DFT results

- sodium sulphite (Na₂SO₃) in P-3: DFT (LDA) calculated least direct gap 5.11 eV
- dithallium tritelluride (Tl₂Te₃) in Cc, r2SCAN+rVV10 optimized structure: PBE0 calculated least direct gap 1.76 eV [experiment: Tl2Te3 (C2/c): band gap 0.68 eV]
- Na₃Sn₂ClF₆ in R-3c: r2SCANh calculated least direct gap 4.52 eV
- rock-salt strontia in Fm-3m, r2SCAN-optimized structure: r2SCANh calculated least direct gap 4.70 eV [experiment: smallest direct gap 5.79 eV (at X, at an unstated temperature, by optical measurements, on a single crystal)]
- orpiment (arsenic(III) sulfide): revPBE+D3 calculated least direct gap 1.58 eV [experiment: As2S3 (phase not stated): smallest direct gap 2.8 eV (single crystal, absorption)]
- titanium tetrabromide (TiBr₄) in Pa-3: DFT-HSE06 calculated least direct gap 4.14 eV
- lanthanum copper oxyselenide (LaCuOSe) in P4/nmm: revPBE+D3 calculated least direct gap 1.49 eV [experiment: band gap 2.82 eV]
- B2 cesium bromide: r2SCANh calculated least direct gap 5.82 eV [experiment: band gap 7.3 eV (CsCl type, mostly low-temperature values)]